{"formula": "SrCaIrGaO6", "sg": "Cm", "case": "+2% uniaxial strain along [001], other dimensions held", "xc": "r2SCAN", "largest spin moment on one atom [μB]": 1.104, "energy relative to the unstrained cell [meV/atom]": 4.163, "uniaxial stress, positive in tension [GPa]": 5.984}
{"formula": "CaFeOTe", "sg": "P21/m", "case": "+2% biaxial strain in the (001) plane, other dimensions held", "xc": "r2SCAN", "largest spin moment on one atom [μB]": 3.423, "energy relative to the unstrained cell [meV/atom]": 6.071, "mean in-plane stress, positive in tension [GPa]": 2.379}
{"formula": "NdCu2BiO2Se2", "sg": "#99", "xc": "MGGAC", "largest spin moment on one atom [μB]": 2.862}
{"formula": "MgTaCo2", "sg": "#225", "case": "on the lattice of MgTaRu2", "xc": "HSE06", "largest spin moment on one atom [μB]": 1.692}
{"formula": "ReF6", "sg": "#148", "case": "at 1 GPa", "xc": "r²SCAN+D3(BJ)", "largest spin moment on one atom [μB]": 0.530}
{"formula": "KMnVF6", "sg": "#149", "case": "-2% biaxial strain in the (0001) plane", "xc": "HSE06", "largest spin moment on one atom [μB]": 4.645, "energy relative to the unstrained cell [meV/atom]": 4.222, "mean in-plane stress, positive in tension [GPa]": -1.915}
{"formula": "V4CdO10", "sg": "#38", "case": "+0.75% uniaxial strain along [001]", "xc": "HSE06", "largest spin moment on one atom [μB]": 0.777}
{"formula": "TlAgMnSnCl6", "sg": "#146", "case": "on the lattice of TlAgMnSnBr6", "xc": "PBEsol", "largest spin moment on one atom [μB]": 4.413, "median energy of the optical transitions [eV]": 5.910}
{"formula": "Li3UO4", "sg": "#139", "xc": "r2SCAN", "largest spin moment on one atom [μB]": 1.090}
{"formula": "UNCl", "sg": "#129", "xc": "HSE06+D3(BJ)", "largest spin moment on one atom [μB]": 1.601}
{"formula": "double perovskite Sr2CrTaO6", "case": "spins ferromagnetic", "xc": "r²SCAN0", "largest spin moment on one atom [μB]": 2.839}
{"formula": "Mg7MnO8", "sg": "#123", "case": "+1% uniaxial strain along [110]", "xc": "mBJ", "largest spin moment on one atom [μB]": 4.495, "median energy of the optical transitions [eV]": 13.40}
{"formula": "MnCN2", "sg": "#194", "xc": "PBEsol+SOC", "remark": "not the ground state", "largest spin moment on one atom [μB]": 4.409, "largest orbital moment on one atom, in size [μB]": 0.000}
{"formula": "infinite-layer YNiO2", "xc": "LDA", "remark": "doubtful", "largest spin moment on one atom [μB]": 0.000}
{"formula": "CrSiTe3", "sg": "#148", "xc": "LDA", "largest spin moment on one atom [μB]": 2.852, "observed": "ordered moment = 2.86 μB (layered rhombohedral, single crystal, for Cr, 2 K, dc magnetization)"}
{"formula": "Cu2Cr3SbSe8", "sg": "#166", "case": "spins up-up-down", "xc": "HSE12s", "largest spin moment on one atom [μB]": 3.108}